Mg2SnGeO6 in R3, +0.75% shear strain between [0001] and [11-20] by HSE06@PBE → calculated VBM–CBM gap 4.63 eV
InAlN2 in R-3m by LDA → calculated VBM–CBM gap 1.84 eV [experiment: Al0.5In0.5N (alloy, wurtzite, P63mc): optical gap 2.56 eV (film, sputtered on sapphire, degenerate n-type 10^20-10^21 cm-3, Burstein-Moss shifted)]
orthorhombic ordered In0.5Ga0.25Al0.25Sb0.25As0.75 in Pmm2, no. 25, +2% [010] uniaxial strain, lateral dimensions fixed by HSE06 → calculated VBM–CBM gap 0.82 eV
cubic CsRbTeI6 in F-43m, no. 216, under uniaxial strain of +4.5% in the [001] direction by HSE06 → calculated VBM–CBM gap 1.74 eV
orthorhombic ordered Sc0.75Al0.25N in Pmmm, no. 47, (100) plane strained biaxially by +1.5% by HSE03 → calculated VBM–CBM gap 1.16 eV
trigonal CuGaOTe in P3m1, no. 156, pressurized to 1.5 GPa by GGA-PBE → calculated VBM–CBM gap 0.00 eV
monoclinic MoCrB8 (molybdenum chromium boride) in C2/m, no. 12, pressurized to 3 GPa by GGA-PBEsol → calculated VBM–CBM gap 0.00 eV
tetragonal HfO2, (001) plane strained biaxially by +2% by LDA → calculated VBM–CBM gap 4.14 eV [experiment: unstrained HfO2 (monoclinic, P21/c): band gap 5.7 eV]
33R-SiC, under uniaxial strain of -3% in the [1-100] direction by GFN1-xTB (tight binding) → calculated VBM–CBM gap 2.02 eV [experiment: unstrained SiC (33R, R3m): band gap 3.0 eV]
Fe9PtNi2 in P4/mmm, at 15 GPa by WC → calculated VBM–CBM gap 0.00 eV
VCoSi in F-43m, +3% uniaxial strain along [001], other dimensions held by GW (G₀W₀@PBE) → calculated VBM–CBM gap 0.78 eV
HfSiO4 in Cmmm, +4.5% shear strain between [010] and [100] by WC → calculated VBM–CBM gap 1.82 eV [experiment: unstrained HfSiO4 (amorphous): band gap 6.0 eV]
Si2CN4 in Aea2, -1% biaxial strain in the (001) plane by GGA-PBE → calculated VBM–CBM gap 4.39 eV
W3S4Se2, nanosheet, uniaxial ε = -3% along the shortest lattice translation by GGA-PBEsol → calculated VBM–CBM gap 1.77 eV
orthorhombic ordered Hf0.5Ti0.5WO4 in Cmm2, no. 35, (001) plane strained biaxially by -0.75% by LDA → calculated VBM–CBM gap 0.00 eV
trigonal intermetallic NiAuCo2In2 in P3m1, no. 156 by GGA-PBE → calculated VBM–CBM gap 0.00 eV
rhombohedral ordered Al0.5In0.5GaS3 in R3, no. 146, (0001) plane strained biaxially by -1.2% by TPSS → calculated VBM–CBM gap 1.23 eV
NbN in I41md, +2% biaxial strain in the (100) plane by GLLB-SC → calculated VBM–CBM gap 0.75 eV [experiment: unstrained NbN (Fm-3m): band gap 0 eV (a metal, no gap)]
beta-NaAsF6, at the lattice parameters of NaPF6 by GLLB-SC → calculated VBM–CBM gap 9.30 eV
cubic Ta3WC4 (tantalum tungsten carbide) in Pm-3m, no. 221 by GGA-PBE → calculated VBM–CBM gap 0.00 eV
tetragonal VTiTaC3 (vanadium titanium tantalum carbide) in I4mm, no. 107, (001) plane strained biaxially by +1.6% by r²SCAN → calculated VBM–CBM gap 0.00 eV
tetragonal Na3CuO3 (sodium copper oxide) in P4_2/mnm, no. 136, (110) plane strained biaxially by +1.5% by LDA → calculated VBM–CBM gap 1.10 eV
Al2PAs in P3m1, +3.6% biaxial strain in the (0001) plane by LDA → calculated VBM–CBM gap 1.11 eV
trigonal BaSr2O3 (barium strontium oxide) in P-3m1, no. 164, under uniaxial strain of -1% in the [0001] direction by HSE06@PBE → calculated VBM–CBM gap 4.30 eV
GeSiO4 in Cmmm, -1% biaxial strain in the (100) plane by mBJ → calculated VBM–CBM gap 5.10 eV
zinc-blende AlP in F-43m by GW (G₀W₀@PBE) → calculated VBM–CBM gap 2.36 eV [experiment: band gap 2.52 eV (zincblende, 300 K, indirect)]
Hg5S2Se2Te in I-4m2, on the lattice of Cd5S2Se2Te by HSE03 → calculated VBM–CBM gap 0.00 eV
PdNiSi2 in Pmc21 by GGA-PBE → calculated VBM–CBM gap 0.00 eV
wurtzite ZnO, (0001) plane strained biaxially by -1.5% by HSE06@PBE → calculated VBM–CBM gap 2.57 eV [experiment: unstrained ZnO (P63mc): band gap 3.37 eV (powder, 10 K, photoluminescence)]
orthorhombic Hf3Ni2Si3 (hafnium nickel silicide) in Cmcm, no. 63, (001) plane strained biaxially by -1% by r²SCAN → calculated VBM–CBM gap 0.00 eV
Y2Te2S in R-3m by LDA (remark: doubtful: the gap is so narrow that the bands may be crossed or inverted) → calculated VBM–CBM gap 0.06 eV
monoclinic ordered LiCl0.75Br0.25 in C2/m, no. 12, +3% (001) biaxial strain, out-of-plane dimension fixed by HSE06@PBE → calculated VBM–CBM gap 6.54 eV